NiCo2Ru (P-6m2); DFT (PBEsol); calculated band-gap energy: 0.0 eV
FeZr3Si3 (C2/m), Ga atom occupying a Si lattice site (Ga(Si)) (next to 3 Fe), 1 in every 18 substituted; HSEsol; average DOS within approximately ±0.4 eV of the Fermi level: 0.322 states/eV per atom
1T-TiTe2 (P-3m1); r²SCAN+D3(BJ)-ATM; average DOS within approximately ±0.4 eV of the Fermi level: 0.461 states/eV per atom
Be4FeRu3Si4 (Imm2); DFT (PBEsol) (remark: doubtful: it relaxed to a cell whose proportions differ from the given one's by over 8%); average volume per atom: 11 Å³/atom
LiAuH2 (R-3m), (11-20) surface, 7.8 Å film; HSE12; calculated band-gap energy: 2.1 eV
AlTi2 (P6_3/mmc); hybrid DFT (HSE06); average DOS within approximately ±0.2 eV of the Fermi level: 0.750 states/eV per atom
In2CuNb (P4/mmm), neutral antisite Cu on the In sublattice (Cu(In)), supercell size: 32 atoms, reference: pure elements; DFT (PBEsol) (remark: doubtful); ΔE_f: 0.2 eV
AsS2 (P21), Ga substituting for As (site 3 of 4), 1 in 8; GW (G0W0@r²SCAN); calculated largest gap near E_F: 2.432 eV; calculated E_LUMO − E_HOMO: 2.432 eV
Sb6Se4Te5 (P-1); MN12-SX; calculated largest gap near E_F: 0.337 eV; calculated E_LUMO − E_HOMO: 0.337 eV
Al2InSb3 (Cc); hybrid DFT (HSE06); shortest interatomic distance: 2.662 angstrom
Hf5Te4 (I4/m), Ca substituting for Hf (13-fold site), 1 in 15; optB88-vdW; average DOS within approximately ±0.4 eV of the Fermi level: 0.634 states/eV per atom
MoRhPt (I4mm), neutral Rh-on-Pt antisite, 27-atom cell; DFT (PBEsol); average DOS within approximately ±0.4 eV of the Fermi level: 0.767 states/eV per atom
Ti2Pd2In (P4/mbm), (100) surface, 3.7 Å film; SOGGA; average DOS within approximately ±0.2 eV of the Fermi level: 1.590 states/eV per atom
(100) CrHf2Si2 surface (P4/mbm), film 12.8 angstroms in thickness; DFT (r2SCAN); magnetic moment per atom: 0.5 μ_B/atom
W7Mo5 (C2/m), (100) surface, 6.7 Å film; DFT (r2SCAN); electron work function: 4.8 eV
NiBaO2 (P3_121); DFT (PBEsol); average volume per atom: 16 Å³/atom [experiment: NiBaO2 (Cmcm): volume 15.66 Å³/atom (diffraction)]
FeMn3B4 (Pm), Pt atom occupying a Fe lattice site (Pt(Fe)), 1 in every 4 substituted; DFT (PBEsol); substitution energy E_sub: 1.6 eV
Bi4Li4Se3S (Cm); DFT (r2SCAN); enthalpy of formation: -0.8 eV/atom
(110) MnN surface (I4/m), film 15.8 angstroms in thickness; DFT (LDA) (remark: doubtful: it includes the strain energy of another functional's geometry); E_surf: 1.1 J/m²
Mg2SiO4 (P-3m1), Nb atom occupying a Si lattice site (Nb(Si)), 1 in every 6 substituted; LAK; cell spin magnetic moment: 1 μ_B; maximum atom-resolved spin moment: 0.854 μ_B
Ti2CaO4 (Cmcm), Sb atom occupying a Ti lattice site (Sb(Ti)), 1 in every 12 substituted; r²SCAN+SOC (remark: doubtful: it includes the strain energy of another functional's geometry); substitution energy E_sub: 6.7 eV
(100) Cu2SrSiS4 surface (I-42m), film 15.3 angstroms in thickness; DFT (LDA); conduction band minimum below the vacuum level: 3.3 eV
ZnCu2Y3Mg3 (P31m), Ni atom occupying a Cu lattice site (Ni(Cu)), 1 in every 6 substituted; hybrid DFT (HSE06) (remark: doubtful: it includes the strain energy of another functional's geometry); substitution energy E_sub: -0.3 eV
Ti4RhAg (P4/mmm), (110) surface, 4.2 Å film; optB88-vdW; average DOS within approximately ±0.2 eV of the Fermi level: 1.651 states/eV per atom